CsRb3OBr2 (space group Immm) by HSE -> formation energy -1.49 eV per atom
trigonal In1 S3 Si1 (space group #162) by r²SCAN+D3(BJ) -> formation energy -0.80 eV per atom
orthorhombic Mn1 Ru5 (space group #38) by r²SCAN (remark: doubtful: it includes the strain energy of another functional's geometry) -> formation energy 0.10 eV per atom
orthorhombic Lu1 Ni1 (space group #62) by GGA-PBEsol -> formation energy -0.48 eV per atom; vs measured: formation enthalpy -94.59 kJ/mol, or -0.4902 eV/atom (powder, high-temperature direct synthesis calorimetry)